Within r2SCAN meta-GGA, Rh2FeTa in No. 123 is found to have a V/N of 14 Å³ per atom.
Sc3MgC in C2/m was studied in r2SCAN meta-GGA, where its V/N equals 20 Å³ per atom.
CsGeVF6 in No. 1 was studied in r²SCAN+U, where its V/N equals 19 Å³ per atom.
Ga5Ni2Zr in No. 139 was studied in r2SCAN meta-GGA, where its V/N equals 14 Å³ per atom.
Cm3PS2 in Immm was studied in r2SCAN meta-GGA, where its V/N equals 23 Å³ per atom.
BiLa4AsS2 in No. 10 was studied in r²SCAN+rVV10, where its V/N equals 29 Å³ per atom.
Within r²SCAN+U, V2FeO6 in No. 14 is found to have a V/N of 10 Å³ per atom.
Within r2SCAN meta-GGA, Sc4Al3Si in Pmm2 is found to have a V/N of 20 Å³ per atom.
Within r2SCAN meta-GGA, MnAgS2 in No. 12 is found to have a V/N of 20 Å³ per atom.
In2ZnAu4Ca in No. 166 was studied in r2SCAN meta-GGA, where its V/N equals 20 Å³ per atom.
Na3Dy3PaS8 in R-3m was studied in r2SCAN meta-GGA, where its V/N equals 24 Å³ per atom.
La4SnSeS2 in P2/m was studied in r²SCAN+rVV10, where its V/N equals 29 Å³ per atom.
Y8Sn3Te4Se in R-3m was studied in r²SCAN+rVV10, where its V/N equals 29 Å³ per atom.
Within r²SCAN+rVV10, C14H18Cl2HgN2 in No. 117 is found to have a V/N of 10 Å³ per atom.
LaSrTlCl6 in No. 163 was studied in r²SCAN+rVV10, where its V/N equals 34 Å³ per atom.
Within r2SCAN meta-GGA, Ti2CuSe4 in No. 12 is found to have a V/N of 20 Å³ per atom.
Within r²SCAN+U, WMnO3 in No. 148 is found to have a V/N of 12 Å³ per atom.
Within r²SCAN+U, Mo2ZnO4 in No. 1 is found to have a V/N of 12 Å³ per atom.
Pd5MgP in No. 123 was studied in r2SCAN meta-GGA, where its V/N equals 15 Å³ per atom.
Ni3Tm2B6 in No. 65 was studied in r2SCAN meta-GGA, where its V/N equals 10 Å³ per atom.
FeIr2Pd in R3m was studied in r2SCAN meta-GGA, where its V/N equals 14 Å³ per atom.
Pt9Fe2W in No. 123 was studied in r2SCAN meta-GGA, where its V/N equals 15 Å³ per atom.
ordered CaRh2Sb1.5As0.5 in No. 115 was studied in r2SCAN meta-GGA, where its V/N equals 20 Å³ per atom.
Co3U2Si in No. 194 was studied in r2SCAN meta-GGA, where its V/N equals 14 Å³ per atom.
Within r2SCAN meta-GGA, MgY2La in No. 99 is found to have a V/N of 32 Å³ per atom.
Within r²SCAN+U, WInLiF6 in No. 15 is found to have a V/N of 16 Å³ per atom.
Rb2Zn3P4O14 in No. 4 was studied in r2SCAN meta-GGA, where its V/N equals 15 Å³ per atom. As measured, Rb2Zn3P4O14 (P21) has a volume of 14.93 Å³/atom (diffraction).
Within r²SCAN+rVV10, Pa2IBr8 in No. 12 is found to have a V/N of 41 Å³ per atom.
Within r2SCAN meta-GGA, Pd8AuGa2 in Immm is found to have a V/N of 15 Å³ per atom.
ThNi4Cd in F-43m was studied in r2SCAN meta-GGA, where its V/N equals 15 Å³ per atom.
Within r²SCAN+rVV10, Ru2ReN10H30Cl10 in No. 12 is found to have a V/N of 11 Å³ per atom.
Within r²SCAN+rVV10, HgTlNaCl4 in No. 11 is found to have a V/N of 28 Å³ per atom.